Calculated properties

Formula, Space group, Case, Theory, Remark, Result, observed
Bi₄PbTe₇, P3̄m1, "neutral tellurium antisite on the bismuth site (site 2 of 2), 36-atom supercell, elemental reference states", r2SCAN+D3(BJ), -, formation enthalpy 1.59 eV, -
CNZr₂, R3̄m, "niobium dopant on a zirconium site, substitution level 1/14", PBEsol, -, "near-Fermi-level density of states (DOS, window half-width ≈ 0.4 eV) 0.268 states/eV per atom", -
molybdenum monocarbide (MoC), F4̄3m, -, PBE, -, volume per atom 12.9 Å³/atom, -
Cd5ZnP2As2, Cmmm, -, PBEsol, -, lattice constant a 8.256 angstrom; lattice parameter b 8.328 angstrom; cell length c 6.730 angstrom; density 6.024 g/cm3; mean nearest-neighbor separation 2.516 angstrom; As–neighbour distance averaged over the 6 closest atoms 2.773 angstrom, -
dicesium oxide (Cs₂O), Pnnm, "nitrogen dopant on an oxygen site, substitution level 1/8", LDA, doubtful, computed largest energy gap near the Fermi level 0.271 eV, undoped Cs2O (R-3m): band gap = 2.0 eV (approximate)
NbSSe, P6₃mc, "atomically thin sheet, N = 4 layers", MS2, doubtful, work function 5.97 eV, -
Cd₅S₂SeTe₂, Cm, "neutral sulfur-site vacancy (site 2 of 2), 30 atoms per supercell", PBEsol, -, average nearest-neighbor outward relaxation at the defect site -0.149 angstrom; maximum host-atom displacement 0.823 angstrom, -
diplatinum silicide (Pt₂Si), P31m, -, PBEsol, -, lattice constant a 6.491 angstrom; cell length c 3.545 angstrom, -
O₄TiV, P4̄2₁m, "(100) face, d_slab = 9.1 Å", MACE-MPA-0 (machine-learned potential), -, specific surface energy 0.60 J/m2, -
yttrium monoaluminate (YAlO₃), R3̄c, "(112̄0) face, d_slab = 8.0 Å", r2SCAN, -, EA 2.07 eV, -
monoclinic zirconium(IV) oxide, -, "(010) face, d_slab = 7.8 Å", HSE06@PBE, -, VBM depth below vacuum 4.85 eV, -
TiNbRu2, P4/mmm, "(110) surface, 6.6 Å film", r2SCAN, -, "near-Fermi-level density of states (DOS, window half-width ≈ 0.2 eV) 0.678 states/eV per atom", -
GaAl2F9, Cmmm, "S substituting for F (site 4 of 4), 1 in 18", SevenNet-l3i5+D3(BJ) (machine-learned potential), -, substitutional energy 7.30 eV, -
w-BN, P63mc, -, HSE06@PBE, -, computed minimum vertical band gap 9.993 eV, "BN (hexagonal (layered), P63/mmc): smallest direct gap = 6.42 eV (film, 300 K, photocurrent excitation spectroscopy)"
defect chalcopyrite CdAl2S4, I-4, "Si substituting for Al (site 1 of 2), 25% Si", PBEsol, -, lattice constant a 5.885 angstrom; cell length c 9.104 angstrom; mean dopant-site bond length (CN = 4) 2.143 angstrom; change in average atomic volume 1.576 %, -
AuBiTe4, P2/m, -, PBEsol, -, "near-Fermi-level density of states (DOS, window half-width ≈ 0.2 eV) 0.395 states/eV per atom", -
ZrSe2, P63/mmc, "sheet, 3 layers", PBE, -, EA 5.68 eV, "ZrSe2 (P-3m1): electron affinity = 5.02 eV ((001) face, photoemission threshold minus known band gap)"
bismuth tellurium chloride (BiTeCl), P6₃mc, "neutral chlorine interstitial, biaxially strained by +1.6% in the (0001) plane (ordered-cell indices), supercell of 24 atoms", PBE+D3(BJ), "doubtful: the moment doesn't fit the electron count, so bands are partly filled on this k-mesh", total magnetization of the cell 0.556 μ_B; maximum local spin moment 0.072 μ_B, -
Co₅Ru, C2/m, "(100) face, d_slab = 18.3 Å", PET-OMat-S (machine-learned potential), -, specific surface energy 2.17 J/m2, -
CoMoSi, F4̄3m, "neutral silicon antisite on the molybdenum site, 24 atoms per supercell", PBEsol, doubtful, "near-Fermi-level density of states (DOS, window half-width ≈ 0.4 eV) 0.887 states/eV per atom", -
Co₃GeSi₂Ti₃, P6̄, -, PBE, -, volume per atom 13.2 Å³/atom, -
CaHfIrZn, F-43m, "(110) surface, 4.7 Å film", PBE, -, work function 2.12 eV, -
F₂HNa₃, C2/m, "(001) face, d_slab = 6.3 Å", LDA, -, VBM depth below vacuum 5.11 eV, -
sinoite (disilicon dinitride oxide), -, "antimony dopant on a silicon site, substitution level 1/12", LAK, -, total magnetization of the cell 1 μ_B; maximum local spin moment 0.225 μ_B, -